DFT results

Task: estimate the DFT-PBEsol result for trigonal PdPt₂NiGe₂ in P3m1 (P = 3 GPa).
Answer: electronic density of states near the Fermi level (within about 0.2 eV) 0.398 states/eV per atom

Q: What does DFT-HSE06 give for Ac2O3 in P-3m1 (-2% biaxial strain in the (0001) plane)?
A: The volume per atom is 17.9 Å³/atom.
When unstrained Ac2O3 (P-3m1) is measured, the volume is 18.16 Å³/atom (diffraction).

Q: What does DFT-PBEsol give for trigonal PdNi₄Cu₄In₃ in P3m1?
A: The electronic density of states near the Fermi level (within about 0.4 eV) is 0.538 states/eV per atom, the C11 is 251.3 GPa, the C12 is 124.1 GPa, the C13 is 98.34 GPa, the C33 is 241.0 GPa and the C44 is 26.52 GPa.

Q: What does DFT-r2SCAN give for orthorhombic In₂SiO₅ in Pnma?
A: The volume per atom is 13.4 Å³/atom.

Q: What does DFT-r2SCAN give for monoclinic ordered Sc₂Si₀.₅Ge₀.₅Te in P2/m?
A: The formation energy from the elements is -1.14 eV/atom.

Task: estimate the DFT-r2SCAN result for V3MoGe8 in Immm.
Answer: a 4.634 Å, lattice parameter b 8.178 Å, cell parameter along the c axis 9.261 Å, theoretical density 7.853 g/cm^3 and ⟨d_NN⟩ 2.642 Å

Task: estimate the mBEEF result for monoclinic PtAuO₂ in P2/m.
Answer: electronic density of states near the Fermi level (within about 0.2 eV) 0.324 states/eV per atom

Task: estimate the DFT-r2SCAN result for trigonal BAl₃P₃As in P3m1.
Answer: volume per atom 18.9 Å³/atom